Calculated properties

With G0W0 and the Wannier-Mott model, for the lowest exciton, which may be dark or indirect, we obtain for hexagonal Na₃Sb in P6₃/mmc, no. 194 (based on the r²SCAN-rVV10 crystal structure) (remark: with the binding by the Wannier–Mott model) a calculated optical gap of 1.47 eV. In the lab, it shows a band gap of 1.1 eV (hexagonal, n-type photocathode).
Calculations on monoclinic Ta₂K₃AsSe₁₁ in Cc, no. 9 (based on the r²SCAN-rVV10 crystal structure) with G0W0 and the Bethe-Salpeter equation, for the lowest exciton, which may be dark or indirect yield a calculated optical gap of 1.90 eV.
Calculations on LiCu3TiS4 in P-43m (on the r2SCAN structure) with r²SCAN with independent particles and HSE06's gap, where absorption reaches 1 per μm (remark: by direct transitions alone, 0.47 eV above the indirect gap) yield a calculated optical gap of 3.05 eV. In the lab, it shows a band gap of 2.23 eV (powder, diffuse reflectance).
With r²SCAN+rVV10 with independent particles and HSE06's gap, where absorption reaches 1 per μm, we obtain for tetragonal HgCl in I4/mmm, no. 139 (based on the r²SCAN-rVV10 crystal structure) (remark: by direct transitions alone, 0.63 eV above the indirect gap) a calculated optical gap of 3.93 eV. Measurements on it find a band gap of 3.5 eV.